Calculated properties

Mo1 S4 W1 (space group C2/m) by GFN1-xTB (tight binding) => calculated direct band gap 1.724 eV [experimental value: Mo1 S4 W1 (alloy, P63/mmc): smallest direct gap = 1.85 eV (photoluminescence)]